crystal & space group & case & experimental value & method & theoretical energy band gap [eV] \\
\hline
PbCoSc$_{2}$ & P4/mmm & - & - & HISS & 0.00 \\
GaCuSi$_{2}$O$_{6}$ & R3 & at p = 10 GPa & - & DFT-HSE06 & 2.85 \\
Zn$_{2}$Rh$_{4}$TiGe & P4/mmm & biaxial ε$_{∥}$ = -1%, (001) plane & - & DFT (LDA) & 0.00 \\
Sn$_{4}$CuPd$_{2}$Ni & C2/m & - & - & PBEsol+DMFT & 0.00 \\
post-perovskite MgGeO3 & Cmcm & at 4 GPa & MgGeO3 (Pbca) at ambient pressure: optical gap 5.68 eV (polycrystal, 295 K, diffuse reflectance) & DFT-HSE06 & 5.03 \\
InAuSr & Pnma & (001) plane strained biaxially by +2.25%, remaining dimensions unchanged & - & r²SCAN+SOC & 0.00 \\
ordered Mg$_{0.8}$Zn$_{0.2}$S & R$\bar{3}$m & in the unit cell of Mg$_{4}$ZnSe$_{5}$ & - & DFT-HSE06 & 2.57 \\
CoK$_{5}$SeO$_{2}$ & P4/mmm & - & - & DFT-HSE06 & 2.20 \\